Simulation summary

## rhombohedral LuScAsTe (No. 160)
DFT-PBEsol results
average volume per atom: 23.2 Å³/atom

## tetragonal Zn5S4Te (No. 119)
DFT-PBEsol results
remark: doubtful
direction-averaged optical dielectric constant: 6.827
mean long-wavelength refractive index: 2.613

## tetragonal InBiV2O8 (No. 119)
r²SCAN+D3(BJ)-ATM results
E_form: -2.15 eV atom⁻¹

## monoclinic BiInSb2Te6 (No. 8)
rVV10 results
remark: without LO-TO splitting
highest-frequency Γ mode without LO–TO splitting: 149 cm-1

## tetragonal HfAlC2 (No. 123), +2.4% axial strain in the [001] direction
MS0 results
DOS within ~0.2 eV of EF: 0.576 states/eV per atom
⟨vF⟩: 4.551 10⁵ m/s
elastic strain energy: 4.981 meV per atom
uniaxial stress (+ tensile, − compressive): 6.174 GPa

## orthorhombic PbO (plumbous oxide) (No. 62), pressurized to 1 GPa
DD-r²SCANH+SOC results
calculated lowest direct bandgap: 2.822 eV
expt.: PbO (P4/nmm) at ambient pressure: smallest direct gap = 2.84 eV (300 K, optical absorption)

## hexagonal NaLuO2 (No. 194), +1% axial strain in the [1-100] direction
DFT-r2SCAN results
static k value: 14.0

## orthorhombic La3ZnCdSn2 (No. 44)
AM05 results
calculated band gap: 0.00 eV